B2 LiHg: theory against experiment

Lattice constant a. Measurements give 3.29 Å (CsCl type, 298 K) and 3.287 Å (CsCl type). Calculations give 3.334 Å with PBE, 3.29 Å with r²SCAN and 3.261 Å with PBEsol.

Volume. In the lab it is 17.76 Å³/atom (diffraction). Calculations give 17.3 Å³/atom with PBEsol, 17.66 Å³/atom with PBE+D3, 18.48 Å³/atom with MACE-MPA-0 (machine-learned potential), 17.42 Å³/atom with MS2, 17.41 Å³/atom with r2SCAN+D3(BJ), 17.43 Å³/atom with PW91, 18.57 Å³/atom with PBE, 16.54 Å³/atom with LDA, 17.93 Å³/atom with r²SCAN, 17.06 Å³/atom with PBE+D3(BJ), 17.45 Å³/atom with r2SCAN+rVV10, 18.53 Å³/atom with PET-OMat-S (machine-learned potential), 17.92 Å³/atom with PET-MAD-S 1.6 (machine-learned potential) and 19.05 Å³/atom with rVV10.

Formation energy. Measurements give -20.8 kcal/mol, or -0.451 eV/atom (formation enthalpy) and -88 kJ/mol, or -0.456 eV/atom (formation enthalpy). Calculations give -0.436 eV/atom with PBE+D3, -0.431 eV/atom with PBEsol, -0.378 eV/atom with r2SCAN+rVV10, -0.151 eV/atom with LAK, -0.373 eV/atom with MACE-MPA-0 (machine-learned potential), -0.388 eV/atom with PBE, -0.379 eV/atom with r²SCAN, -0.47 eV/atom with LDA and -0.429 eV/atom with PET-OMAD-S (machine-learned potential).